First-principles data

* fluorite-type PtGa2 (Fm-3m, No. 225): DFT (PBE) elastic stiffness coefficient c44 27.51 GPa
* magnesium tungsten oxide (Mg3WO6) (R-3, No. 148): PET-MAD-S 1.6+D3(BJ) (machine-learned potential) elastic stiffness coefficient c44 80.46 GPa, Poisson's ratio (Voigt–Reuss–Hill average) 0.286, longitudinal wave speed c_L in a polycrystal 6.673 km s⁻¹, v_t (polycrystal) 3.651 km s⁻¹, Debye temperature (elastic) 549.2 K
* IrCoNiAl3 (P3m1): PET-OMat-S (machine-learned potential) elastic stiffness coefficient c44 47.59 GPa, Poisson's ratio (Voigt–Reuss–Hill average) 0.365, longitudinal wave speed c_L in a polycrystal 5.390 km s⁻¹, v_t (polycrystal) 2.485 km s⁻¹, Debye temperature (elastic) 357.9 K
* gallium scandium nitride (GaSc5N6) (P-3m1, No. 164): MACE-MPA-0 (machine-learned potential) elastic stiffness coefficient c44 121.0 GPa
* zinc thallium aluminum oxide (ZnTlAlO4) (R3m, No. 160): SevenNet-l3i5+D3(BJ) (machine-learned potential) elastic stiffness coefficient c44 42.36 GPa, Poisson's ratio (Voigt–Reuss–Hill average) 0.366, longitudinal wave speed c_L in a polycrystal 5.426 km s⁻¹, v_t (polycrystal) 2.491 km s⁻¹, Debye temperature (elastic) 364.8 K
* Ti2WN3 (I4/mmm): PET-OMAD-S (machine-learned potential) elastic stiffness coefficient c44 76.18 GPa, Poisson's ratio (Voigt–Reuss–Hill average) 0.319, longitudinal wave speed c_L in a polycrystal 7.075 km s⁻¹, v_t (polycrystal) 3.650 km s⁻¹, Debye temperature (elastic) 574.0 K
* ordered Al0.6Ga0.4P0.8As0.2 (R3m, No. 160): GFN1-xTB (tight binding) elastic stiffness coefficient c44 32.00 GPa, Poisson's ratio (Voigt–Reuss–Hill average) 0.269, Vickers hardness (empirical model) 5.545 GPa, longitudinal wave speed c_L in a polycrystal 6.046 km s⁻¹, v_t (polycrystal) 3.401 km s⁻¹, Debye temperature (elastic) 402.5 K
* AgCu (P4/mmm): PET-OMAD-S (machine-learned potential) elastic stiffness coefficient c44 68.45 GPa, Poisson's ratio (Voigt–Reuss–Hill average) 0.355, longitudinal wave speed c_L in a polycrystal 4.290 km s⁻¹, v_t (polycrystal) 2.032 km s⁻¹, Debye temperature (elastic) 282.2 K
* PtNiSi (P3m1): MACE-MPA-0 (machine-learned potential) elastic stiffness coefficient c44 46.42 GPa, Poisson's ratio (Voigt–Reuss–Hill average) 0.375, longitudinal wave speed c_L in a polycrystal 4.469 km s⁻¹, v_t (polycrystal) 2.001 km s⁻¹, Debye temperature (elastic) 280.4 K
* Rh (Fm-3m): DFT-LDA elastic stiffness coefficient c44 222.6 GPa [measured: C44 = 184.1 GPa (single crystal, 300 K)]
* beryllium mercury oxide (BeHg3O4) (I-42m, No. 121): PET-OMat-S (machine-learned potential) elastic stiffness coefficient c44 13.93 GPa, Poisson's ratio (Voigt–Reuss–Hill average) 0.417, longitudinal wave speed c_L in a polycrystal 3.610 km s⁻¹, v_t (polycrystal) 1.363 km s⁻¹, Debye temperature (elastic) 188.3 K
* PbSnSTe (P4/mmm, No. 123): PET-OMat-S (machine-learned potential) elastic stiffness coefficient c44 11.13 GPa, Poisson's ratio (Voigt–Reuss–Hill average) 0.294, longitudinal wave speed c_L in a polycrystal 3.315 km s⁻¹, v_t (polycrystal) 1.792 km s⁻¹, Debye temperature (elastic) 190.3 K